optB88-vdW//rev-vdW-DF2 run on (102)-oriented rhodium silicide surface in Pnma, No. 62, outer planes as cut: Rh/Si/RhSi/Si at depths of 0.0/0.6/0.9/1.3 Å, axes: 5.6 × 3.1 × 6.4 Å (remark: not checked against measurements) finished: workfunction = 5.00 eV
rev-vdW-DF2 run on (101)-oriented niobium trialuminide surface in I4/mmm, No. 139, outer planes as cut: Al/Nb/Al/Al at depths of 0.0/0.9/1.8/2.6 Å, axes: 3.8 × 3.8 × 8.6 Å (remark: not checked against measurements) finished: workfunction = 4.52 eV
rev-vdW-DF2 run on (213)-oriented molybdenum disilicide surface in I4/mmm, No. 139, axes: 3.2 × 3.2 × 7.9 Å (remark: not checked against measurements) finished: workfunction = 4.42 eV; vs expt.: MoSi2 (I4/mmm): work function = 4.73 eV
r²SCAN+rVV10//rev-vdW-DF2 run on (210)-oriented IrAl surface in Pm3̄m, No. 221, outer planes as cut: Ir/Al/Ir/Al at depths of 0.0/0.7/1.3/2.0 Å (remark: not checked against measurements) finished: workfunction = 4.66 eV
optB88-vdW//rev-vdW-DF2 run on (110)-oriented pentamolybdenum trisilicide surface in I4/mcm, No. 140, outer planes as cut: Si/Mo2/Si2/Mo2 at depths of 0.0/0.1/1.1/2.1 Å, axes: 9.7 × 9.7 × 4.9 Å (remark: not checked against measurements) finished: workfunction = 4.74 eV
r²SCAN+rVV10//rev-vdW-DF2 run on IrSi in Pnma, (102) surface, outer planes as cut: Ir/Si/Si/Ir at depths of 0.0/0.1/0.4/0.5 Å, axes: 5.6 × 3.3 × 6.3 Å (remark: not checked against measurements) finished: workfunction = 5.04 eV; vs expt.: IrSi (Pnma): work function = 5.08 eV (photoemission in UHV)
optB88-vdW//rev-vdW-DF2 run on (101̄3)-oriented vanadium disilicide surface in P6₂22, No. 180, outer planes as cut: V2/Si/Si2/V at depths of 0.0/0.3/0.6/0.9 Å (remark: not checked against measurements) finished: workfunction = 4.02 eV; vs expt.: VSi2 (P6222): work function = 3.2 eV (298 K)
rev-vdW-DF2 run on (110)-oriented tantalum trialuminide surface in I4/mmm, No. 139, outer planes as cut: Al2/AlTa/Al2/AlTa at depths of 0.0/1.4/2.7/4.1 Å, axes: 3.8 × 3.8 × 8.6 Å (remark: not checked against measurements) finished: workfunction = 4.02 eV; vs expt.: Al3Ta (phase not stated): work function = 3 eV (1500 K, approximate)
optB88-vdW//rev-vdW-DF2 run on (010)-oriented scandium monosilicide surface in Cmcm, No. 63, outer planes as cut: Sc/Sc/Si/Si at depths of 0.0/2.2/2.8/4.4 Å, axes: 4.0 × 9.9 × 3.7 Å (remark: not checked against measurements) finished: workfunction = 2.97 eV
r²SCAN+rVV10 run on fcc Co(111) finished: workfunction = 5.20 eV
RPBE on rescaled PBEsol geometries run on (335)-oriented copper surface in Fm3̄m, No. 225, unreconstructed (111) vicinal (remark: not checked against measurements) finished: workfunction = 4.36 eV; vs expt.: Cu (Fm-3m): work function = 4.7 eV (approximate value, photoelectric)
r²SCAN+rVV10//rev-vdW-DF2 run on HfSi in Pnma, (100) surface, outer planes as cut: Si/Hf/Hf/Si at depths of 0.0/0.9/1.9/2.8 Å, axes: 6.9 × 3.8 × 5.2 Å (remark: not checked against measurements) finished: workfunction = 4.96 eV